Bi4Ti3O12 (Cc) / the study of doping limits (r²SCAN, against HSE06's band edges) / n-type doping limit below the conduction band minimum 1.08 eV / p-type pinning energy relative to the VBM 1.06 eV
ZnSnBi2 (I-42d) / r²SCAN+rVV10 (remark: with most of the surface rearranged) / elongation of the Wulff shape 1.04 / flatness of the equilibrium crystal habit 1 / fraction of the Wulff shape covered by the predominant {hkl} family 51 % / average surface energy of the equilibrium crystal shape 0.52 J/m² / nanoparticle formation energy (size 5 nm) 0.215 eV/atom / degree of sphericity of the equilibrium crystal habit 0.96
BiTaO$_{4}$ (P$\bar{1}$), Zn$_\text{i}$ / r²SCAN, against HSE06's band edges / position of the defect's donor level below E$_{CBM}$ 1.12 eV / deepest defect level measured from the nearest band edge 1.12 eV
Li$_{3}$Cu$_{4}$ (R3) / DFT-r2SCAN / net spin moment 0.0 μ_B/atom
AcH$_{2}$I (P$\bar{3}$m1), P$_\text{I}$ / the study of a defect (r²SCAN+rVV10, against HSE06's band edges, with one trapped carrier's self-interaction removed) / defect formation energy at mid-gap under the most favorable growth conditions 3.77 eV
Mn3FeGe2 (Cm), (310) surface / DFT-r2SCAN / surface energy γ 1.2 J/m²
Y$_{4}$Ga$_{2}$O (10$\bar{1}$) surface (P2$_{1}$/m) / DFT-r2SCAN / workfunction 3.5 eV
Sc$_{5}$Ni$_{4}$Ge$_{6}$ (011) surface (Immm), non-spin-polarized / r²SCAN+rVV10 / surface energy γ 1.6 J/m²
CaV$_{3}$O$_{6}$ (P2$_{1}$/c) / r²SCAN+U / K$_{0}$ 169 GPa
CdSnGeAsP (P1) / DFT-r2SCAN / ρ$_{calc}$ 5.63 g cm⁻³ / formation energy with respect to competing phases 99 meV per atom / cohesive energy per atom 2.95 eV/atom / DOS at the Fermi level 0.04 per eV per atom
NdRh3B2 (P6/mmm) / r²SCAN+rVV10 (remark: 4f moments left out) / net spin moment 0.0 μ_B/atom
Mn$_{5}$Co$_{24}$ (I$\bar{4}$3m) / DFT-r2SCAN / ρ$_{calc}$ 8.52 g cm⁻³ / formation energy with respect to competing phases 17 meV per atom / cohesive energy per atom 4.53 eV/atom / DOS at the Fermi level 0.78 per eV per atom
GdFeO3-type BaZrS$_{3}$ / r²SCAN+rVV10 / ρ$_{calc}$ 4.34 g cm⁻³ / formation energy with respect to competing phases -32 meV per atom / cohesive energy per atom 5.65 eV/atom
Cs$_{4}$Mg$_{3}$Cl$_{10}$ (I4/mmm) / r²SCAN+rVV10 / K$_{0}$ 31 GPa
Er$_{4}$Cu$_{5}$P$_{7}$ (102) surface (I$\bar{4}$2m) / DFT-r2SCAN / surface energy γ 1.0 J/m²
Mn$_{12}$Ge$_{4}$N$_{3}$ (P4/m) / DFT-r2SCAN (remark: the magnetic order is undecided) / largest site-resolved magnetic moment 3.48 μ_B / magnetization 0.00 T / magnitude of the spin polarisation P at the Fermi energy 0.00 % / energy of the lowest non-ferromagnetic order relative to the ferromagnetic state -177 meV per magnetic atom
BaAgP (P6$_{3}$/mmc) / DFT-r2SCAN / atomic volume 26 A^3/atom; vs lab value: volume 25.76 Å³/atom (diffraction)
Sc$_{5}$O$_{6}$ (11$\bar{1}$) surface (C2/m) / r²SCAN+rVV10 / workfunction 3.0 eV
Ni$_{2}$HfGe (Cmcm) / DFT-r2SCAN / average energy of a set of vacancies 1.68 eV
NbSe3 (P21/m) / r²SCAN+D4 / net spin moment 0.0 μ_B/atom
thortveitite-type Ca$_{2}$As$_{2}$O$_{7}$ (110) surface / HSE06, as a correction to r²SCAN (remark: the crystal distorts in a learned potential) / HSE06 electron affinity 2.00 eV / HSE06 E$_{vac}$ − E$_{VBM}$ at the most stable surface 7.76 eV
HgCd3Se4 (P-43m) / DFT-HSE06 / computed E$_{g}$ (direct) 1.03 eV / computed E$_{gap}$ with SO coupling 0.90 eV / ρ$_{calc}$ 6.09 g cm⁻³ / formation energy with respect to competing phases 2 meV per atom
RbBO$_{2}$ (10$\bar{1}$1) surface (R$\bar{3}$c) / DFT-r2SCAN / surface energy γ 0.3 J/m²
YScS2 (R-3m) / DFT-r2SCAN / elongation of the Wulff shape 1 / flatness of the equilibrium crystal habit 1 / fraction of the Wulff shape covered by the predominant {hkl} family 100 % / average surface energy of the equilibrium crystal shape 0.62 J/m² / nanoparticle formation energy (size 5 nm) -2.061 eV/atom / degree of sphericity of the equilibrium crystal habit 0.81